SrPbHf$_2$O$_6$ (space group Imm2) was studied in r²SCAN+rVV10, where its theoretical energy band gap equals 3.98 eV.
Within r2SCAN, Pd$_7$PbSb$_2$ (space group Fmmm) (at the lattice parameters of Pd$_7$PbAs$_2$) is found to have a theoretical energy band gap of 0.00 eV.
Ba$_5$SrTi$_4$O$_{14}$ (space group Amm2) (under 4.5 GPa pressure) was studied in PBEsol+U, where its conduction-band effective mass equals 0.65 m0.
Within HSE06+D3, C$_5$H$_6$N$_2$O$_4$ (space group P$\bar{1}$) (biaxial ε$_∥$ = +2%, (010) plane) is found to have a theoretical direct band gap of 5.002 eV.
Within HISS, C$_{12}$H$_{12}$N$_2$Te$_2$ (space group P$\bar{1}$) (under 6 GPa pressure) is found to have a conduction-band effective mass of 0.66 m0.
Ag$_2$HgZrS$_2$Te$_2$ (space group C2) was studied in GW (G0W0@r²SCAN), where its theoretical direct band gap equals 1.303 eV.
Within r2SCAN, CaAg6Ge2 (space group P4/mmm) (-1% biaxial strain in the (001) plane) is found to have an a-axis lattice constant of 4.308 Å, a cell parameter along the c axis of 9.181 Å, a ρ of 8.113 g/cm3, an average nearest-neighbor distance of 2.700 Å, a d$_{max}$ from Ag to its first coordination shell of 3.387 Å and an out-of-plane strain normal to (001) of 1.229 %.
rock-salt InN (space group Fm-3m) was studied in r2SCAN, where its mean atomic volume equals 12.6 Å3/atom. As measured, InN (P63mc) has a volume of 15.39 Å³/atom (diffraction).
Ag$_6$PO$_5$Br (space group F$\bar{4}$3m) was studied in SG4, where its electronic density of states near the Fermi level (within about 0.4 eV) equals 0.443 states/eV per atom.
Sc$_2$S$_2$Se (space group Immm) (shear strain of +3% between the [001] and [100] directions) was studied in HSE06, where its theoretical direct band gap equals 2.615 eV, its harmonic mean of the directional hole effective masses equals 0.344 m0, its elastic strain energy equals 2.658 meV per atom and its τ equals 1.344 GPa.
Within PET-OMat-S (machine-learned potential), HfW2AlC2 (space group P63/mmc) is found to have a mean atomic volume of 13.0 Å3/atom.
Nb$_{15}$V (space group Cmmm) was studied in MACE-MPA-0 (machine-learned potential) (remark: without LO-TO splitting), where its highest Γ-point phonon frequency equals 220 cm⁻¹.
Nb$_2$MoIrO$_8$ (space group Imm2) was studied in HSE06, where its magnetic moment equals 0.08 μB/atom.
Within r2SCAN, Y$_2$Co$_4$Si$_3$P (space group P4mm) (uniaxial strain ε = -2% along [110]) is found to have an electronic density of states near the Fermi level (within about 0.2 eV) of 0.465 states/eV per atom, a spin polarisation in the vicinity of the Fermi level of 21.87 %, a maximum atom-resolved spin moment of 0.598 μ_B, an elastic strain energy of 4.458 meV per atom and a uniaxial stress σ (positive in tension) of -5.038 GPa.
Ba2Pb4TiO8 (space group I4/mmm) was studied in WC, where its mean atomic volume equals 18.1 Å3/atom.
La2Se2HF (space group P-6m2) was studied in PBEsol, where its Θ$_D$ (elastic) equals 339.6 K.
MgZnS2 (space group P1) (P1 order) was studied in HSE06, where its total energy with respect to the Cm-ordered phase equals 1.756 meV per atom.
Within MACE-MPA-0 (machine-learned potential), NaLiZnO$_2$ (space group P3m1) (uniaxial strain ε = -3.6% along [0001]) is found to have a mean atomic volume of 11.0 Å3/atom.
Within LDA, Ta$_3$SnSi (space group Cmmm) is found to have a theoretical energy band gap of 0.00 eV.
Cs2RbTaS2Se2 (space group Cmm2) was studied in r2SCAN, where its formation energy per atom equals -1.43 eV per atom.
Within r2SCAN, Cd$_2$Mg$_2$SeTe$_3$ (space group P3m1) is found to have a formation energy per atom of -0.87 eV per atom.
ordered Ge$_{0.5}$Si$_{0.5}$O$_2$ (space group Pmmm) was studied in PBEsol, where its theoretical energy band gap equals 2.94 eV.
Within r2SCAN, Zr$_6$MoWN$_{12}$ (space group Cm) (uniaxial strain ε = +1.5% along [010]) is found to have a mean atomic volume of 12.6 Å3/atom.
C$_5$H$_5$FIN (space group P2$_1$/m) was studied in rVV10 (remark: without LO-TO splitting), where its highest Γ-point phonon frequency equals 3168 cm⁻¹.